r2SCAN meta-GGA gives bismuth tellurium iodide in P3m1 a c-axis lattice parameter of 7.259 angstrom. Measurements on BiTeI (P3m1) find a = 4.339, c = 6.854 Å (hexagonal layered polar ambient-pressure phase, x-ray diffraction).